Computed values

Q: What does r2SCAN+SOC give for a neutral strontium interstitial in SrPtCuZn intermetallic (No. 160) (simulation box of 32 atoms)?
A: The electronic DOS in a window of about ±0.4 eV centered on the Fermi energy is 0.374 states/eV per atom.

Q: What does DFT (r2SCAN) give for the titanium silicide Ti2Si (No. 140)?
A: The electronic DOS in a window of about ±0.4 eV centered on the Fermi energy is 0.557 states/eV per atom.

Task: estimate the N12 result for MoPtNi2 intermetallic (No. 62).
Answer: electronic DOS in a window of about ±0.4 eV centered on the Fermi energy 0.821 states/eV per atom

Q: What does r2SCAN+SOC give for NbMo2Pt intermetallic (No. 131)?
A: The electronic DOS in a window of about ±0.4 eV centered on the Fermi energy is 1.066 states/eV per atom.

Task: estimate the DFT-PBEsol result for Pd5Ag4 intermetallic (No. 139).
Answer: electronic DOS in a window of about ±0.4 eV centered on the Fermi energy 0.720 states/eV per atom

Task: estimate the BEEF-vdW result for Y4Cu3Zn intermetallic (No. 123).
Answer: electronic DOS in a window of about ±0.4 eV centered on the Fermi energy 0.795 states/eV per atom

Q: What does vdW-DF3-opt1 give for IrGe4 (P3121)?
A: The electronic DOS in a window of about ±0.4 eV centered on the Fermi energy is 0.252 states/eV per atom.

Task: estimate the HISS result for a neutral aluminum-on-indium antisite defect (10-fold site) in In5Al intermetallic (No. 69) (simulation box of 24 atoms).
Answer: electronic DOS in a window of about ±0.4 eV centered on the Fermi energy 0.394 states/eV per atom

Task: estimate the DFT-PBEsol result for HfZrTiNi4As3P (No. 6) (remark: doubtful: the average over energy may be far from the value at the Fermi level itself, and can even change the other way).
Answer: electronic DOS in a window of about ±0.4 eV centered on the Fermi energy 0.410 states/eV per atom

Q: What does DFT-PBEsol give for a neutral cesium vacancy (3-fold site) in cesium gold cadmium oxide Cs2AuCdO (No. 2) (simulation box of 30 atoms)?
A: The electronic DOS in a window of about ±0.4 eV centered on the Fermi energy is 0.157 states/eV per atom.

Task: estimate the HSE03 result for substitutional cadmium on the aluminum site in yttrium aluminum sulfide Y4AlS3 (No. 65) (sublattice concentration 1/4).
Answer: electronic DOS in a window of about ±0.4 eV centered on the Fermi energy 0.330 states/eV per atom

Q: What does hybrid DFT (HSE06) give for substitutional nickel on the iridium site in strontium calcium iridium silicide SrCaIr2Si2 (No. 99) (sublattice concentration 1/8)?
A: The electronic DOS in a window of about ±0.4 eV centered on the Fermi energy is 0.365 states/eV per atom.

Q: What does hybrid DFT (HSE06) give for Ge substituting for Ga (site 3 of 3) in Ba2MgGa4Al3 (C222) (1 in 12)?
A: The electronic DOS in a window of about ±0.4 eV centered on the Fermi energy is 0.231 states/eV per atom.

Task: estimate the DFT-PBEsol result for the iron boride Fe2B (No. 140).
Answer: electronic DOS in a window of about ±0.4 eV centered on the Fermi energy 0.873 states/eV per atom, electron spin polarization in an energy window around EF -4.72 % and maximum local spin moment 1.697 μB
Measurements on it find an ordered moment of 1.9 μB (tetragonal CuAl2-type, for Fe).

Q: What does v2-sregTM give for RuRh6Pd intermetallic (No. 123)?
A: The electronic DOS in a window of about ±0.4 eV centered on the Fermi energy is 1.251 states/eV per atom.

Q: What does DFT-PBEsol give for substitutional manganese on the cobalt site in Nb2Fe3Co intermetallic (No. 166) (sublattice concentration 1/4)?
A: The electronic DOS in a window of about ±0.4 eV centered on the Fermi energy is 1.337 states/eV per atom, the electron spin polarization in an energy window around EF is -0.96 %, the total spin moment ms of the cell is 9.214 μB and the maximum local spin moment is 0.981 μB.

Task: estimate the DFT (r2SCAN) result for substitutional chlorine on the selenium site in Sc5SeS4 (No. 166) (sublattice concentration 1/4).
Answer: electronic DOS in a window of about ±0.4 eV centered on the Fermi energy 0.533 states/eV per atom

Task: estimate the DFT-PBEsol result for substitutional tungsten on the palladium site in MoSi2-type Ti2Pd (No. 139) (11.1% W-doped).
Answer: electronic DOS in a window of about ±0.4 eV centered on the Fermi energy 0.830 states/eV per atom

Task: estimate the DFT-PBEsol result for substitutional antimony on the phosphorus site (site 3 of 5) in molybdenum phosphide Mo8P5 (No. 6) (sublattice concentration 1/10).
Answer: electronic DOS in a window of about ±0.4 eV centered on the Fermi energy 0.620 states/eV per atom

Task: estimate the hybrid DFT (HSE06) result for ZrHg intermetallic (No. 123).
Answer: electronic DOS in a window of about ±0.4 eV centered on the Fermi energy 0.765 states/eV per atom

Task: estimate the SG4 result for substitutional silver on the rhodium site in Mg3Rh2PdIn3 intermetallic (No. 189) (sublattice concentration 1/6).
Answer: electronic DOS in a window of about ±0.4 eV centered on the Fermi energy 0.431 states/eV per atom

Q: What does hybrid DFT (HSE06) give for a neutral copper-on-silicon antisite defect in Zr2Cu2GeSiSb2 (No. 115) (simulation box of 32 atoms)?
A: The electronic DOS in a window of about ±0.4 eV centered on the Fermi energy is 0.209 states/eV per atom.

Q: What does hybrid DFT (HSE06) give for Zr4RhGa intermetallic (No. 97)?
A: The electronic DOS in a window of about ±0.4 eV centered on the Fermi energy is 0.723 states/eV per atom.

Task: estimate the DFT-PBEsol result for HfZr5In6 (Immm).
Answer: electronic DOS in a window of about ±0.4 eV centered on the Fermi energy 0.676 states/eV per atom

Task: estimate the AM05 result for W2PtAl3 (R-3m).
Answer: electronic DOS in a window of about ±0.4 eV centered on the Fermi energy 0.402 states/eV per atom

Task: estimate the r2SCAN+rVV10 result for the yttrium palladium arsenide YPdAs2 (No. 12).
Answer: electronic DOS in a window of about ±0.4 eV centered on the Fermi energy 0.606 states/eV per atom

Task: estimate the hybrid DFT (HSE06) result for a neutral silver vacancy (next to 3 Ag, 3 Ir and 8 Sc) in Sc4IrAg3 intermetallic (No. 166) (simulation box of 32 atoms).
Answer: electronic DOS in a window of about ±0.4 eV centered on the Fermi energy 0.529 states/eV per atom

Q: What does BEEF-vdW give for substitutional selenium on the phosphorus site in NaCl-type NpP (25% Se-doped)?
A: The electronic DOS in a window of about ±0.4 eV centered on the Fermi energy is 2.517 states/eV per atom, the electron spin polarization in an energy window around EF is 87.70 %, the total spin moment ms of the cell is 15.94 μB and the maximum local spin moment is 3.800 μB.

Q: What does hybrid DFT (HSE06) give for the magnesium indium selenide MgIn5Se8 (No. 119)?
A: The electronic DOS in a window of about ±0.4 eV centered on the Fermi energy is 0.195 states/eV per atom.

Q: What does rMS-RPBEl give for a neutral tantalum vacancy (site 3 of 7) in tantalum tungsten carbide Ta7WC4 (No. 6) (simulation box of 24 atoms)?
A: The electronic DOS in a window of about ±0.4 eV centered on the Fermi energy is 0.396 states/eV per atom.

Q: What does DFT (r2SCAN) give for a neutral iridium vacancy in Y2IrNi intermetallic (No. 225) (simulation box of 32 atoms)?
A: The electronic DOS in a window of about ±0.4 eV centered on the Fermi energy is 0.539 states/eV per atom.

Q: What does DFT-PBEsol give for Si substituting for Ge (12-fold site) in Ta8Ge5 (R-3m) (1 in 10)?
A: The electronic DOS in a window of about ±0.4 eV centered on the Fermi energy is 0.596 states/eV per atom.